Compound	Space group	System	Method	Remark	Result	experimental value
CdGaSbS	R3m	-0.8% biaxial strain in the (11-20) plane	HSE03	-	computed minimum direct energy gap 0.713 eV	-
MnSnS₄	No. 10	-	HSE06 hybrid DFT	-	net spin moment 0.50 Bohr magnetons per atom	-
LaHgSbO	No. 129	-	DFT (PBEsol)	-	E_f -1.65 eV atom⁻¹	-
TiO	P-6m2	-	HSE06 hybrid DFT	-	mean atomic volume 9.5 Å^3/atom	TiO (Fm-3m): volume = 9.89 Å³/atom (diffraction)
Sr₂BN₂H	No. 166	-	PET-MAD-S 1.6 (machine-learned potential)	-	mean atomic volume 18.5 Å^3/atom	-
NiFe₂ZnN	No. 123	-	MACE-MPA-0 (machine-learned potential)	without LO-TO splitting	top zone-centre optical mode 534 cm⁻¹	-
KTlS	No. 11	-	PET-OMat-S+D3(BJ) (machine-learned potential)	-	K0 19 GPa	-
CaZrO₃	No. 161	-	rigid-ion Morse (force field)	without LO-TO splitting	top zone-centre optical mode 906 cm⁻¹	-
Ga4NP2As	Cm	-1.2% biaxial strain in the (001) plane	GFN1-xTB (tight binding)	-	mean atomic volume 20.0 Å^3/atom	-
PdAgZn	No. 107	-	HSE06 hybrid DFT	doubtful: it relaxed to a cell whose proportions differ from the given one's by over 8%	Debye temperature ΘD from the average sound velocity 238.8 K	-
NaAu3TiS4	P-43m	-	r2SCAN meta-GGA	-	mean atomic volume 23.4 Å^3/atom	-
Sc₂HfPd	No. 123	-	r2SCAN meta-GGA	-	mass per unit volume 7.625 g cm⁻³; average nearest-neighbor distance ⟨dNN⟩ 2.922 angstrom; a 3.285 angstrom; c lattice constant 7.562 angstrom; avg. NN distance at the Pd site (12 neighbors) 2.990 angstrom	-